First-principles data

Li3Zn (space group Fm-3m) / PBEsol / DOS near E$_{F}$ (about ±0.2 eV): 0.454 states/eV per atom / Fermi velocity averaged over the Fermi surface: 7.433 10⁵ m/s / arithmetic mean of the Voigt and Reuss shear moduli: 9.38 GPa / isotropic Young's modulus in the Voigt–Reuss–Hill (VRH) scheme: 25.04 GPa / c$_{11}$: 28.07 GPa / c$_{12}$: 23.77 GPa
MoIrCoNi (space group Pmmm) / PBE / DOS near E$_{F}$ (about ±0.2 eV): 1.074 states/eV per atom / Fermi velocity averaged over the Fermi surface: 2.434 10⁵ m/s
tin rhenium selenide SnReSe$_{4}$ (space group P2/m) / r2SCAN / DOS near E$_{F}$ (about ±0.2 eV): 0.415 states/eV per atom / spin polarization P close to the Fermi level: 17.52 % / largest single-site spin moment (m$_{max}$): 1.479 μ_B
intermetallic WMoCo$_{6}$ (space group P$\bar{6}$m2), ε_[11$\bar{2}$0] = -2%, uniaxial / PBE / DOS near E$_{F}$ (about ±0.2 eV): 0.736 states/eV per atom / spin polarization P close to the Fermi level: -11.31 % / largest single-site spin moment (m$_{max}$): 0.388 μ_B / energy difference ΔE with respect to the unstrained lattice: 6.096 meV/atom / uniaxial stress (+ tensile, − compressive): -8.336 GPa
Si$_{3}$CGe$_{2}$ (space group Imm2), ε_[010] = +1%, uniaxial / PW91 / DOS near E$_{F}$ (about ±0.2 eV): 0.083 states/eV per atom
Ga (space group Cmce), under 8 GPa / r2SCAN / DOS near E$_{F}$ (about ±0.2 eV): 0.146 states/eV per atom
Cd$_{2}$NF (space group P$\bar{3}$m1) / r²SCAN+rVV10 / DOS near E$_{F}$ (about ±0.2 eV): 0.183 states/eV per atom / Fermi velocity averaged over the Fermi surface: 2.087 10⁵ m/s
intermetallic Li$_{3}$Au (space group Fm$\bar{3}$m) / PBE+SOC / DOS near E$_{F}$ (about ±0.2 eV): 0.298 states/eV per atom / Fermi velocity averaged over the Fermi surface: 7.294 10⁵ m/s
intermetallic Pt$_{6}$ZnIn (space group P4/mmm) / WC / DOS near E$_{F}$ (about ±0.2 eV): 0.845 states/eV per atom
FeCoP (space group Amm2) / PBE / DOS near E$_{F}$ (about ±0.2 eV): 0.525 states/eV per atom / spin polarization P close to the Fermi level: -66.68 % / largest single-site spin moment (m$_{max}$): 1.974 μ_B
iron boride FeB$_{4}$ (space group Pnnm), under 7.5 GPa / PBEsol / DOS near E$_{F}$ (about ±0.2 eV): 0.322 states/eV per atom
MnFePtNi (space group Pmmm) / PBEsol (remark: not the ground state) / DOS near E$_{F}$ (about ±0.2 eV): 1.160 states/eV per atom / spin polarization P close to the Fermi level: 25.78 % / largest single-site spin moment (m$_{max}$): 2.659 μ_B
AgAu2Ga (space group F-43m) / PBE / DOS near E$_{F}$ (about ±0.2 eV): 0.354 states/eV per atom / Fermi velocity averaged over the Fermi surface: 9.235 10⁵ m/s
FeB-type LaSi, under 2 GPa / PBE+D4 / DOS near E$_{F}$ (about ±0.2 eV): 0.817 states/eV per atom
intermetallic Fe$_{5}$Co$_{3}$ (space group Cmmm), +1.5% (001) biaxial strain, out-of-plane dimension fixed / PBE / DOS near E$_{F}$ (about ±0.2 eV): 0.708 states/eV per atom / spin polarization P close to the Fermi level: -53.29 % / largest single-site spin moment (m$_{max}$): 2.660 μ_B / energy difference ΔE with respect to the unstrained lattice: 6.182 meV/atom / average in-plane stress (tensile positive): 5.911 GPa
intermetallic Ag$_{2}$AuSn (space group Fm$\bar{3}$m), in the Ag$_{2}$NiSn lattice / PBE / DOS near E$_{F}$ (about ±0.2 eV): 0.233 states/eV per atom / Fermi velocity averaged over the Fermi surface: 11.84 10⁵ m/s
titanium sulfide TiS$_{2}$ (space group P$\bar{3}$m1) / GFN1-xTB (tight binding) (remark: doubtful: it relaxed to a cell whose proportions differ from the given one's by over 8%) / DOS near E$_{F}$ (about ±0.2 eV): 0.357 states/eV per atom / Fermi velocity averaged over the Fermi surface: 1.020 10⁵ m/s
Pb$_{4}$SiIBr$_{3}$ (space group P$\bar{4}$3m), in the Ca$_{4}$SiIBr$_{3}$ lattice / rSCAN (remark: doubtful) / DOS near E$_{F}$ (about ±0.2 eV): 0.279 states/eV per atom
ThSbSe (space group P4/nmm) / r2SCAN / DOS near E$_{F}$ (about ±0.2 eV): 0.435 states/eV per atom
Sn$_{2}$Si$_{3}$CGe$_{4}$ (space group R3m) / LAK / DOS near E$_{F}$ (about ±0.2 eV): 0.059 states/eV per atom
intermetallic Ti$_{3}$Mo (space group Fm$\bar{3}$m) / LDA (VWN) / DOS near E$_{F}$ (about ±0.2 eV): 2.204 states/eV per atom / Fermi velocity averaged over the Fermi surface: 2.863 10⁵ m/s / largest single-site spin moment (m$_{max}$): 0.000 μ_B
zinc selenide ZnSe (space group Fm$\bar{3}$m) / PBEsol / DOS near E$_{F}$ (about ±0.2 eV): 0.294 states/eV per atom / Fermi velocity averaged over the Fermi surface: 4.976 10⁵ m/s / arithmetic mean of the Voigt and Reuss shear moduli: 38.69 GPa / isotropic Young's modulus in the Voigt–Reuss–Hill (VRH) scheme: 100.4 GPa / c$_{11}$: 140.4 GPa / c$_{12}$: 53.78 GPa [observed: ZnSe (F-43m): shear modulus 28.9 GPa (polycrystal, ultrasonic pulse-echo overlap); ZnSe (zincblende, F-43m): Young's modulus 67 GPa]
Heusler AlCu$_{2}$Zr (space group Fm$\bar{3}$m) / PBEsol / DOS near E$_{F}$ (about ±0.2 eV): 0.326 states/eV per atom / Fermi velocity averaged over the Fermi surface: 6.974 10⁵ m/s
Sr2SnFeO6 (space group Fm-3m) / PBEsol / DOS near E$_{F}$ (about ±0.2 eV): 0.447 states/eV per atom / spin polarization P close to the Fermi level: -61.05 % / largest single-site spin moment (m$_{max}$): 2.805 μ_B
SiC (space group Cm) / PBEsol / DOS near E$_{F}$ (about ±0.2 eV): 0.114 states/eV per atom
MoMn (space group Cmmm), +1% uniaxial strain along [100], other dimensions held / PW91 / DOS near E$_{F}$ (about ±0.2 eV): 0.976 states/eV per atom / Fermi velocity averaged over the Fermi surface: 4.352 10⁵ m/s / spin polarization P close to the Fermi level: 37.72 % / largest single-site spin moment (m$_{max}$): 1.585 μ_B
CoNiB2 (space group Amm2) / r2SCAN / DOS near E$_{F}$ (about ±0.2 eV): 0.481 states/eV per atom / Fermi velocity averaged over the Fermi surface: 3.606 10⁵ m/s
NiRuGeSi (space group P4mm) / PBE / DOS near E$_{F}$ (about ±0.2 eV): 0.362 states/eV per atom / Fermi velocity averaged over the Fermi surface: 4.732 10⁵ m/s
intermetallic CuZn (space group R$\bar{3}$m) / LDA / DOS near E$_{F}$ (about ±0.2 eV): 0.270 states/eV per atom
ZrWSi2 (space group Pmmm), at 9 GPa / r2SCAN / DOS near E$_{F}$ (about ±0.2 eV): 0.508 states/eV per atom / Fermi velocity averaged over the Fermi surface: 5.822 10⁵ m/s
WSO$_{6}$ (space group P4/mmm) / r²SCAN+rVV10 (remark: doubtful) / DOS near E$_{F}$ (about ±0.2 eV): 0.053 states/eV per atom
CoNiIn (space group P3m1) / LDA / DOS near E$_{F}$ (about ±0.2 eV): 1.155 states/eV per atom / spin polarization P close to the Fermi level: -43.70 % / largest single-site spin moment (m$_{max}$): 0.855 μ_B